Calculated properties

Y2BiO2 (I4/mmm), (101) surface, 7.4 Å film by MACE-MPA-0 (machine-learned potential) => surface energy γ 0.64 J/m2
chalcopyrite-type ZnSiP2 by PBE0 => calculated energy band gap 2.62 eV; vs experiment: band gap = 2.13 eV (77 K, pseudodirect, possibly indirect or defect-related; E perpendicular to c, absorption)
InTe (P63/mmc), As substituting for Te, 6.25% As by PBE+D4 (remark: doubtful: the moment doesn't fit the electron count, so bands are partly filled on this k-mesh) => net spin magnetic moment per cell 0.546 μ_B, maximum spin magnetic moment on a single atom 0.071 μ_B
AuCuSn8 (C222), (010) slab, 17.7-Å-thick slab by PBE+rVV10L (remark: doubtful: it includes the strain energy of another functional's geometry) => surface energy γ 0.51 J/m2
MnNi2 (I4/mmm) by DFT (PBE) => lattice constant a 2.630 Å, c-axis lattice parameter 10.21 Å, calculated density 8.109 g/cm^3, avg. NN distance r_NN 2.510 Å, minimum atomic pair distance r_min 2.501 Å
tetragonal AgGaS2 by PET-OMAD-S (machine-learned potential) => cell volume per atom 21.0 A^3/atom; vs experiment: volume = 21.15 Å³/atom (diffraction)
Li2CuW2O8 (P-1) by revTPSS => calculated largest energy gap near the Fermi level 1.467 eV, calculated HOMO-LUMO gap 0.742 eV
cubic AlP, (110) slab, 9.7-Å-thick slab by DFT (LDA) => surface energy γ 1.09 J/m2
ZrS2 (P21/c), (001) slab, 12.4-Å-thick slab by DFT (PBEsol) => surface energy γ 0.91 J/m2
CeCo2Si2 (I4/mmm) by DFT (PBEsol) (remark: doubtful) => density of states N(E) averaged over approximately E_F ± 0.2 eV 1.168 states/eV per atom
Na3LiCl4 (P-43m) by DFT (PBE) => cell volume per atom 27.8 A^3/atom
Li4Mg4AsP3 (P-43m) by MS2 (remark: doubtful: it includes the strain energy of another functional's geometry) => enthalpy of mixing ΔH_mix from the F-43m end members LiMgP and LiMgAs 2.990 meV per atom